DFT results

[DFT-PBEsol] Mg2SeTe (R-3m): heat of formation = -1.0 eV per atom
[DFT (r2SCAN)] silver zinc iodide AgZn2I5 (P1): cell volume per atom = 38 Å³ per atom
[DFT-PBEsol] Li2MgSnSe2Te2 (C2): Voigt–Reuss–Hill shear modulus = 10.93 GPa, Young's modulus E in the Hill approximation = 29.29 GPa, νH = 0.340, polycrystalline longitudinal sound velocity = 3.276 km s⁻¹, transverse acoustic velocity vT in polycrystalline form = 1.615 km s⁻¹
[DFT-PBEsol] Ti3WAu2 intermetallic (P4/mmm): average DOS within approximately ±0.2 eV of the Fermi level = 1.003 states/eV per atom, spin polarization around the Fermi energy = 6.91 %, Voigt–Reuss–Hill shear modulus = 50.04 GPa, Young's modulus E in the Hill approximation = 136.6 GPa, C11 = 232.2 GPa, C12 = 138.4 GPa
[PET-OMat-S (machine-learned potential)] Ir2YB2C (I4/mmm): frequency of the lowest Γ-point optical mode (negative values denote imaginary frequencies) = 88.05 cm⁻¹
[MACE-MPA-0 (machine-learned potential)] GaAl4N3As2 (R3m): frequency of the lowest Γ-point optical mode (negative values denote imaginary frequencies) = 30.29 cm⁻¹
[MS0] ScGaAl2N4 (P4mm): theoretical bandgap = 1.4 eV
[DFT (LDA)] ZnCd2MgSO3 (Pm), uniaxial [010] strain of +1.6%: theoretical bandgap = 0.4 eV
[DFT (r2SCAN)] Be5Sc intermetallic (P6/mmm): average DOS within approximately ±0.2 eV of the Fermi level = 0.258 states/eV per atom, Voigt–Reuss–Hill shear modulus = 111.5 GPa, Young's modulus E in the Hill approximation = 250.5 GPa, C11 = 232.8 GPa, C12 = 62.75 GPa, C13 = 30.77 GPa
[DFT-PBEsol] Ta4RuCo intermetallic (I422): cell volume per atom = 16 Å³ per atom
[HSE12s] strontium gallium nitride SrGaN (P4/nmm): average DOS within approximately ±0.2 eV of the Fermi level = 0.151 states/eV per atom
[DFT-PBEsol] L12 AuCu3 (Pm-3m): frequency of the lowest Γ-point optical mode (negative values denote imaginary frequencies) = 124.5 cm⁻¹
[DFT-PBEsol] palladium indium fluoride Pd2InF8 (C2/m), uniaxial [010] strain of -1%: cell volume per atom = 14 Å³ per atom
[PET-MAD-S 1.6 (machine-learned potential)] KNbS2 (P-6m2): cell volume per atom = 20 Å³ per atom [observed: KNbS2 (P63/mmc): volume = 19.65 Å³/atom (diffraction)]
[DFT-PBEsol] BaCdS2O8 (R-3) (remark: doubtful): directionally averaged hole effective mass (harmonic mean) = 3.454 m₀
[DFT (LDA)] MoReS3Te (P3m1), under 1.5 GPa pressure: average DOS within approximately ±0.2 eV of the Fermi level = 0.341 states/eV per atom
[rev-vdW-DF2] Sc4Zn3CdSn4 (Imm2) (remark: doubtful: it includes the strain energy of another functional's geometry): heat of formation = -0.4 eV per atom
[BEEF-vdW] YZn3Al2 intermetallic (P6/mmm): frequency of the lowest Γ-point optical mode (negative values denote imaginary frequencies) = 51.50 cm⁻¹
[PET-OMat-S (machine-learned potential)] zirconium palladium aluminum silicide Zr3PdAl3Si2 (P-62m) (remark: without LO-TO splitting): top zone-centre optical mode = 347 cm⁻¹
[vdW-DF3-opt2] VFe4AlSi2 (R-3m): directionally averaged hole effective mass (harmonic mean) = 0.354 m₀
[DFT (r2SCAN)] strontium magnesium nitride SrMg2N2 (P-3m1), uniaxial [1-100] strain of -0.75%: unit-cell edge length a = 3.592 Å, c lattice constant = 6.358 Å, calculated density = 3.822 g/cm3, average nearest-neighbour interatomic distance = 2.264 Å, minimum first-shell distance around N = 2.148 Å, longest N bond length in the first coordination shell = 2.220 Å [observed: unstrained SrMg2N2 (P-3m1): a = 3.622, c = 6.359 Å]
[DFT (r2SCAN)] KCd2InSe4 (I-42m), +3% biaxial strain in the (001) plane, other dimensions held: strain energy Es = 16.80 meV per atom, average in-plane stress (σxx + σyy)/2 (tensile > 0) = 2.716 GPa
[hybrid DFT (HSE06)] scheelite strontium tungstate (I41/a): theoretical bandgap = 6.2 eV
[hybrid DFT (HSE06)] KLaO2 (P63/mmc): theoretical minimum vertical band gap = 5.307 eV
[r2SCAN+rVV10] RbPbTlBr6 (P312): theoretical minimum vertical band gap = 1.876 eV
[HSE06+D3(BJ)] BiSb3P4Se4 (P1), on the lattice of BiSb3P4S4: theoretical minimum vertical band gap = 1.280 eV
[hybrid DFT (HSE06)] SnMg2GeN4 (Pmn21), uniaxial [100] strain of -1.5%: cell volume per atom = 13 Å³ per atom
[DFT (r2SCAN)] W2Co6Al3Cu intermetallic (I4mm) (remark: doubtful: the cells may be in different spin or electronic states, so their differences needn't come from the stated change): mixing energy relative to WCo3Al2 and WCo3Cu2 in the P4/mmm structure = 30.78 meV per atom
[PBEsol+DMFT] iron copper sulfide FeCu4S4 (I-42m), under 1.5 GPa pressure: largest lasting magnetic moment of any d shell in the paramagnetic regime = 2.787 μB, largest instantaneous d-electron local moment = 2.995 μB
[OFR2] Ca2PdRh intermetallic (Fm-3m), in the Ca2PdAu lattice (remark: doubtful): mean carrier speed at the Fermi energy = 6.646 10⁵ m/s
[r2SCAN+SOC] Fr2Rb4I5Br (C2/m) (remark: doubtful: it includes the strain energy of another functional's geometry): mixing energy relative to FrRb2Br3 and FrRb2I3 in the P-3m1 structure = 4.336 meV per atom
[HSE06+D3] YPSe4 (P-1): unit-cell edge length a = 6.680 Å, lattice constant b = 6.870 Å, c lattice constant = 7.327 Å, calculated density = 4.347 g/cm3, average nearest-neighbour interatomic distance = 2.297 Å, minimum first-shell distance around P = 2.155 Å